Computed values

formula & symmetry & case & measured & functional & remark & result \\
\hline
LiAgTaNbO6 & C2 & - & - & LAK & - & computed largest spacing between adjacent energy levels near the Fermi level 2.815 eV; computed occupied-unoccupied gap 2.815 eV \\
elemental silicon & #206 & (001) surface, 13.3 Å film, hydrogen-capped & - & HSE06 & - & electron affinity χ 4.0 eV \\
Li4Cl3Br & #166 & - & - & PET-OMat-S (machine-learned potential) & - & lowest zone-center optical phonon frequency (negative if imaginary) 59.29 cm-1 \\
Fe2P-type Pt2Ge & P-62m & (10-10) surface, 5.9 Å film & - & PBEsol & - & surface energy 1.6 J/m2 \\
InAlN2 & #166 & point defect V_In×, 28-atom cell, from the pure elements & - & SevenNet-l3i5 (machine-learned potential) & - & E_form 2.3 eV \\
NiSi2 & Fm-3m & - & - & r²SCAN & - & DOS within ~0.2 eV of EF 0.272 states/eV per atom; mean magnitude of the group velocity on the Fermi surface 6.643 10⁵ m/s \\
YGaAl4N6 & #8 & point defect Si_Al (site 2 of 4), 1 in 8 & - & PBE & - & unit-cell edge length a 17.28 Å; b lattice parameter 3.219 Å; c-axis lattice parameter 5.139 Å; average bond length at the dopant site (4 nearest neighbors) 1.834 Å; volume change per atom -0.314 % \\
titanium disilicide & #71 & (010) surface, 15.4 Å film & bulk TiSi2 (Fddd): band gap 0 eV (a metal, no gap) & PBEsol & - & computed bandgap energy 0.0 eV \\
In3Ga2P3As2 & #8 & (010) surface, 6.2 Å film & - & PBE & - & VBM depth below vacuum 5.1 eV \\
GeSb4Te4 & P-3m1 & neutral Sb-on-Ge antisite, 36-atom cell, from the pure elements & - & PET-OMat-S (machine-learned potential) & - & E_form 0.3 eV \\
SnSSe & #31 & 2D sheet, 1 layer & - & PBE+D3(BJ) & - & avg. NN distance rNN 2.627 Å; thickness excluding van der Waals radii 3.244 Å; unit-cell edge length a 3.742 Å; b lattice parameter 6.465 Å \\
SnSiGe2 & Pmm2 & neutral Si vacancy, 32-atom cell & - & PBEsol & - & computed occupied-unoccupied gap 0.000 eV \\
B20-type rhodium monogermanide & - & - & RhGe (Pnma): formation enthalpy -110 kJ/mol (by direct synthesis calorimetry) & PBEsol & - & formation energy -0.6 eV per atom \\
TaSSe & #186 & 2D sheet, 1 layer & - & LDA & - & DOS within ~0.2 eV of EF 0.806 states/eV per atom \\
TiNb2CN2 & I4mm & neutral N interstitial, 30-atom cell, from the pure elements & - & PW91 & doubtful: it includes the strain energy of another functional's geometry & E_form 3.5 eV \\
C3Si7 & #44 & - & - & PBEsol & doubtful: it includes the strain energy of another functional's geometry & formation energy 0.1 eV per atom \\